Calculated properties

| crystal | space group | case | expt. | functional | remark | result |
|---|---|---|---|---|---|---|
| HfTiZnN | P2/m | periodic 1/1 multilayer | - | r2SCAN | - | density 8.905 g/cm³; mean distance to the nearest neighbour 2.311 Å; lattice constant a 5.374 Å; lattice constant b 3.121 Å; lattice constant c 7.039 Å; β of the conventional cell 105.0 ° |
| ScRh2NiC | P4/mmm | - | - | r2SCAN | - | density 8.305 g/cm³; mean distance to the nearest neighbour 2.152 Å; lattice constant a 4.072 Å; lattice constant c 3.876 Å; mean distance from C to its 6 nearest neighbours 2.003 Å |
| W4Cr | R-3m | - | - | r2SCAN | - | density 17.27 g/cm³; mean distance to the nearest neighbour 2.685 Å; lattice constant a 4.411 Å; lattice constant c 13.48 Å; mean distance from W to its 8 nearest neighbours 2.701 Å |
| ordered BaZn2Si1.5Ge0.5 | Amm2 | - | - | PBEsol | - | density 5.753 g/cm³; mean distance to the nearest neighbour 2.676 Å; lattice constant a 6.301 Å; lattice constant b 6.290 Å; lattice constant c 10.09 Å; mean distance from Ba to its 16 nearest neighbours 3.372 Å |
| SnGeS4 | P2221 | 2 + 2 superlattice | - | r2SCAN | - | density 3.357 g/cm³; mean distance to the nearest neighbour 2.285 Å; lattice constant a 5.769 Å; lattice constant b 9.568 Å; lattice constant c 5.728 Å; mean distance from Ge to its 4 nearest neighbours 2.229 Å |
| CaCoAuSiGe | Imm2 | periodic 1/1 multilayer | - | PBEsol | - | density 7.704 g/cm³; mean distance to the nearest neighbour 2.546 Å; lattice constant a 4.065 Å; lattice constant b 4.109 Å; lattice constant c 10.24 Å; mean distance from Si to its 5 nearest neighbours 2.402 Å |
| ordered AgAl0.5Ga0.5O2 | P-6m2 | periodic 2/2 multilayer | - | HSE06 | - | density 6.760 g/cm³; mean distance to the nearest neighbour 1.996 Å; lattice constant a 2.945 Å; lattice constant c 24.62 Å; mean distance from Al to its 6 nearest neighbours 1.942 Å; mean distance from Ga to its 6 nearest neighbours 1.982 Å |
| ordered RhAl0.5Ga0.5 | R-3m | periodic 4/4 multilayer | - | r2SCAN | - | density 9.391 g/cm³; mean distance to the nearest neighbour 2.575 Å; lattice constant a 4.226 Å; lattice constant c 41.50 Å; mean distance from Al to its 8 nearest neighbours 2.583 Å; mean distance from Ga to its 8 nearest neighbours 2.597 Å |
| Fe2PtPdSiGe | P4mm | periodic 2/2 multilayer | - | PBEsol | - | density 10.79 g/cm³; mean distance to the nearest neighbour 2.390 Å; lattice constant a 3.556 Å; lattice constant c 12.51 Å; mean distance from Si to its 9 nearest neighbours 2.459 Å; mean distance from Ge to its 9 nearest neighbours 2.508 Å |
| ZrHfCrSe | Amm2 | 1 + 1 superlattice | - | r2SCAN | doubtful: a missing or small moment may come from starting with too little spin, or none | density 9.394 g/cm³; mean distance to the nearest neighbour 2.601 Å; lattice constant a 8.303 Å; lattice constant b 3.482 Å; lattice constant c 9.798 Å; mean distance from Hf to its 10 nearest neighbours 2.911 Å |
| Pd6SnPb | Fm-3m | periodic 1/1 multilayer | - | r2SCAN | - | density 12.18 g/cm³; mean distance to the nearest neighbour 2.854 Å; lattice constant a 8.073 Å; mean distance from Sn to its 12 nearest neighbours 2.854 Å; mean distance from Pb to its 12 nearest neighbours 2.854 Å |
| ordered Cd0.5Hg0.5Te | P4/mmm | periodic 1/1 multilayer | - | r2SCAN | - | density 8.346 g/cm³; mean distance to the nearest neighbour 3.042 Å; lattice constant a 4.301 Å; lattice constant c 6.110 Å; mean distance from Cd to its 6 nearest neighbours 3.046 Å; mean distance from Hg to its 6 nearest neighbours 3.046 Å |
| Cr2CN | P-6m2 | 1 + 1 superlattice | - | r2SCAN | - | density 6.602 g/cm³; mean distance to the nearest neighbour 2.024 Å; lattice constant a 2.702 Å; lattice constant c 5.170 Å; mean distance from N to its 6 nearest neighbours 2.023 Å; mean distance from C to its 6 nearest neighbours 2.029 Å |
| WMoRuRh | P4mm | periodic 3/3 multilayer | - | r2SCAN | - | density 13.70 g/cm³; mean distance to the nearest neighbour 2.737 Å; lattice constant a 2.751 Å; lattice constant c 23.26 Å; mean distance from Rh to its 12 nearest neighbours 2.753 Å; mean distance from Ru to its 12 nearest neighbours 2.742 Å |
| antiperovskite Sc3InC | Pm-3m | - | a = 4.54 Å (powder) | r2SCAN | - | density 4.612 g/cm³; mean distance to the nearest neighbour 2.464 Å; lattice constant a 4.550 Å; mean distance from C to its 6 nearest neighbours 2.275 Å |
| Lu2NiIrAl4 | C2/m | periodic 2/2 multilayer | - | r2SCAN | - | density 8.401 g/cm³; mean distance to the nearest neighbour 2.553 Å; lattice constant a 9.889 Å; lattice constant b 4.070 Å; lattice constant c 13.92 Å; β of the conventional cell 90.04 ° |
| beta-cristobalite-type germanium oxide | I-42d | - | GeO2 (phase not stated): density = 4.28 g/cm³ | HSE06 | - | density 3.497 g/cm³; lattice constant c 7.583 Å |
| In2Al2PNSb2 | P-4m2 | periodic 2/2 multilayer | - | r2SCAN | - | density 4.971 g/cm³; mean distance to the nearest neighbour 2.414 Å; lattice constant a 4.071 Å; lattice constant c 23.07 Å; mean distance from P to its 4 nearest neighbours 2.479 Å; mean distance from N to its 4 nearest neighbours 2.220 Å |
| ordered InAl0.5Ga0.5NAs | Pc | periodic 2/2 multilayer | - | r2SCAN | - | density 5.540 g/cm³; mean distance to the nearest neighbour 2.116 Å; lattice constant a 6.148 Å; lattice constant b 7.533 Å; lattice constant c 6.527 Å; β of the conventional cell 90.02 ° |
| LaCePt8 | P4/nmm | periodic 2/2 multilayer | - | r2SCAN | - | density 16.19 g/cm³; mean distance to the nearest neighbour 2.655 Å; lattice constant a 6.433 Å; lattice constant c 9.119 Å; mean distance from La to its 8 nearest neighbours 3.042 Å; mean distance from Ce to its 8 nearest neighbours 2.932 Å |
| Nb2SnSiAs2 | P21/m | 2 + 2 superlattice | - | r2SCAN | - | density 7.430 g/cm³; mean distance to the nearest neighbour 2.645 Å; lattice constant a 7.352 Å; lattice constant b 3.648 Å; lattice constant c 8.040 Å; β of the conventional cell 90.59 ° |
| In3Ga3As2Sb4 | C222 | 1 + 1 superlattice | - | r2SCAN | - | density 6.884 g/cm³; mean distance to the nearest neighbour 2.772 Å; lattice constant a 3.146 Å; lattice constant b 23.25 Å; lattice constant c 7.851 Å; mean distance from Ga to its 6 nearest neighbours 2.887 Å |
| ordered Ga0.5Al0.25In0.25P0.25As0.75 | Pm | periodic 3/3 multilayer | - | HSE06 | - | density 4.731 g/cm³; mean distance to the nearest neighbour 2.445 Å; lattice constant a 5.741 Å; lattice constant b 4.045 Å; lattice constant c 24.35 Å; β of the conventional cell 90.03 ° |
| BaSiGe | P2/c | periodic 2/2 multilayer | - | r2SCAN | - | density 4.932 g/cm³; mean distance to the nearest neighbour 2.755 Å; lattice constant a 5.381 Å; lattice constant b 8.305 Å; lattice constant c 7.172 Å; β of the conventional cell 90.12 ° |
| SnSb | Pmna | 2 + 2 superlattice | SnSb (B1, Fm-3m): density = 6.94 g/cm³ | r2SCAN | - | density 7.035 g/cm³; mean distance to the nearest neighbour 3.080 Å; mean distance from Sn to its 6 nearest neighbours 3.120 Å; mean distance from Sb to its 6 nearest neighbours 3.121 Å |
| Ba2H2O2BrCl | P3m1 | periodic 1/1 multilayer | - | HSE06 | - | density 3.839 g/cm³; mean distance to the nearest neighbour 1.913 Å; lattice constant a 4.459 Å; lattice constant c 10.65 Å; mean distance from Br to its 13 nearest neighbours 3.487 Å; mean distance from Cl to its 13 nearest neighbours 3.368 Å |
| CaUSi4 | Pmma | periodic 2/2 multilayer | - | PBEsol | not the ground state | density 5.927 g/cm³; mean distance to the nearest neighbour 2.538 Å; lattice constant a 3.913 Å; lattice constant b 3.988 Å; lattice constant c 14.02 Å; mean distance from U to its 12 nearest neighbours 3.022 Å |
| CsAg2IBrCl | Pmmn | periodic 2/2 multilayer | - | r2SCAN | - | density 4.554 g/cm³; mean distance to the nearest neighbour 2.833 Å; lattice constant a 5.804 Å; lattice constant b 10.95 Å; lattice constant c 13.56 Å; mean distance from Cl to its 2 nearest neighbours 2.542 Å |
| ordered Cu2GeSe1.5S1.5 | Pmm2 | periodic 2/2 multilayer | - | r2SCAN | - | density 5.097 g/cm³; mean distance to the nearest neighbour 2.308 Å; lattice constant a 3.872 Å; lattice constant b 11.40 Å; lattice constant c 10.81 Å; mean distance from S to its 4 nearest neighbours 2.292 Å |
| TaTiW2 | Pmma | periodic 4/4 multilayer | - | r2SCAN | - | density 15.10 g/cm³; mean distance to the nearest neighbour 2.748 Å; lattice constant a 4.531 Å; lattice constant b 3.210 Å; lattice constant c 18.05 Å; mean distance from Ti to its 8 nearest neighbours 2.756 Å |
| YCu2Ni2In | Imm2 | periodic 1/1 multilayer | - | r2SCAN | - | density 8.348 g/cm³; mean distance to the nearest neighbour 2.629 Å; lattice constant a 4.994 Å; lattice constant b 5.077 Å; lattice constant c 7.033 Å; mean distance from Ni to its 6 nearest neighbours 2.514 Å |
| ordered In2Te0.25Se0.25S0.5 | Pmm2 | periodic 2/2 multilayer | - | r2SCAN | - | density 6.111 g/cm³; mean distance to the nearest neighbour 2.878 Å; lattice constant a 4.127 Å; lattice constant b 6.109 Å; lattice constant c 25.64 Å; mean distance from Se to its 6 nearest neighbours 2.927 Å |